Calculations on Ge substituting for Al (next to 1 Cu and 6 Pt) in Pt3CuAl4 [R3] (1 in 16) with PBEsol yield a density of states within about 0.4 eV of the Fermi level of 0.244 states/eV per atom. With PBE, we obtain for the (11-20) facet of GaAlNAs [R3m] (3.5 Å thick layer) an ionization potential of 5.4 eV. With MACE-MPA-0 (machine-learned potential), we obtain for the (100) surface of CaMnSi [P4/nmm] (3.9 Å film) a surface energy of 1.2 J/m2. Calculations on aluminum indium nitride (Al$_{5}$InN$_{6}$) [P31m] with PBE yield an energy of mixing from InN and AlN in the P63mc structure of 22.84 meV/atom. Calculations on the (111) facet of Si-I (hydrogen-terminated film, 6.3 Å thick) with rSCAN yield an electron affinity of 3.5 eV. Calculations on a neutral Mg vacancy in chalcopyrite MgSiN2 [I-42d] (32-atom cell) with PBEsol yield a mean outward shift of the defect site's first shell of neighbours of 0.163 Å and a largest shift of a host atom of 0.163 Å. Calculations on Ga$_{4}$PN$_{3}$ [P-43m] with r2SCAN (remark: doubtful: it includes the strain energy of another functional's geometry) yield an energy of mixing from GaP and GaN in the F-43m structure of 214.2 meV/atom. Calculations on B$_{2}$PN [P-4m2] with GFN1-xTB (tight binding) yield a volume of 9 Å³/atom. Calculations on the (100) facet of CoPtGeSi [Pmn2$_{1}$] (5.2 Å thick layer) with PBEsol yield a density of states within about 0.2 eV of the Fermi level of 0.564 states/eV per atom. With HSE06, we obtain for Ta$_{Ti}$ in rutile TiO$_{2}$ [P4$_{2}$/mnm] (12.5% Ta doping, -1% biaxial strain in the (001) plane) (remark: doubtful) a net spin moment of the cell of 0.500 μB and a largest spin moment on one atom of 0.102 μB. Calculations on N substituting for C (site 2 of 2) in Si2CGe [R3m] (1 in 8) with PBEsol yield a substitution energy of -0.2 eV. Calculations on the (11-20) facet of Sr$_{2}$PH [P3m1] (4.4 Å thick layer) with PBE yield a calculated smallest direct gap of 1.521 eV. With revTPSS, we obtain for SiGe7 [R3] (remark: doubtful: it includes the strain energy of another functional's geometry) a formation energy of 0.1 eV/atom. With PET-OMat-S (machine-learned potential), we obtain for CsHgSbSe$_{3}$ [Cmc2$_{1}$] a formation energy of -0.5 eV/atom. Calculations on the (010) surface of Sb4SeTe5 [C2/m] (4.2 Å film) with PBEsol yield a surface energy of 0.3 J/m2. Calculations on a neutral H interstitial in NaReO4 [C2/c] (24-atom cell, from the pure elements) with PET-OMat-S (machine-learned potential) yield a formation energy of 0.8 eV. With PBE+D3(BJ), we obtain for a sheet of Pb3SnO4 [Pm] (2 layers) (remark: doubtful) an electron affinity of 3.3 eV. With PBEsol, we obtain for the (010) surface of Si3Ge2Sn [Imm2] (4.0 Å film, hydrogen-capped) an ionization potential of 4.7 eV. Calculations on substitutional vanadium on the niobium site in Ta-Nb-Ru-Co compound TaNbRu$_{5}$Co [Immm] (1/4 substitution) with RPBE yield a density of states within about 0.4 eV of the Fermi level of 1.125 states/eV per atom. Calculations on the (11-20) facet of gold yttrium sulfide (AuYS$_{2}$) [P3m1] (8.8 Å thick layer) with revPBE yield an ionization potential of 4.1 eV. With PW91, we obtain for the (11-20) facet of Li$_{2}$TaSbO$_{6}$ [R-3] (10.4 Å thick layer) an electron affinity of 5.0 eV. Calculations on AuCu3-type LaSn$_{3}$ with PBE yield a density of 7.366 g/cm³, a mean distance to the nearest neighbour of 3.404 Å, a lattice constant a of 4.815 Å and a mean distance from Sn to its 12 nearest neighbours of 3.404 Å. In the lab, it shows a = 4.774 Å (quoted from Gambino et al.). Calculations on scandium yttrium gallium nitride (Sc$_{2}$YGaN$_{4}$) [Pmmm] with vdW-DF-C09 yield a calculated band gap of 0.5 eV. With PBE, we obtain for ordered Cd$_{0.5}$Hg$_{0.5}$Se [Pmn2$_{1}$] a lattice constant a of 4.405 Å, a lattice constant b of 7.621 Å, a lattice constant c of 7.207 Å, a density of 6.464 g/cm³, a mean distance to the nearest neighbour of 2.692 Å and a shortest distance between two atoms of 2.687 Å. Calculations on ordered Hf$_{0.5}$Ti$_{0.5}$Si [P2$_{1}$/m] with r2SCAN yield a calculated band gap of 0.0 eV. With r2SCAN, we obtain for Na substituting for Mg in MgCdHgTe3 [P3m1] (1 in 4) a lattice constant a of 4.629 Å, a lattice constant c of 11.40 Å, a mean distance from the doped site to its 4 nearest neighbours of 2.950 Å and a change in volume per atom of 1.157 %. With PBEsol, we obtain for the (010) facet of Nb-W compound NbW$_{3}$ [Cmmm] (9.0 Å thick layer) (remark: doubtful) a density of states within about 0.2 eV of the Fermi level of 0.669 states/eV per atom. With r2SCAN+rVV10, we obtain for Vac$_{Se}^{×}$ in TiSnS$_{3}$Se [P3m1] (24-atom host supercell, chemical potentials taken from the elemental phases) (remark: doubtful: it includes the strain energy of another functional's geometry) a formation energy of 1.5 eV. Calculations on ZnGeO$_{3}$ [Cm] with PBEsol yield a volume of 11 Å³/atom. With PET-OMat-S (machine-learned potential), we obtain for lanthanum manganese iron silicide (La$_{4}$Mn$_{3}$FeSi$_{4}$) [I-42m] a formation energy of -0.5 eV/atom. Calculations on the (010) facet of GeSc$_{2}$SeTe$_{3}$ [Imm2] (8.7 Å thick layer) with PBEsol yield an ionization potential of 4.5 eV. Calculations on W$_{Mo}^{×}$ in ordered W$_{0.5}$Mo$_{0.5}$S$_{0.5}$Se$_{1.5}$ [P3m1] (24 atoms per supercell) with HSEsol yield a calculated widest gap near the Fermi level of 1.212 eV and a calculated gap between filled and empty levels of 1.212 eV.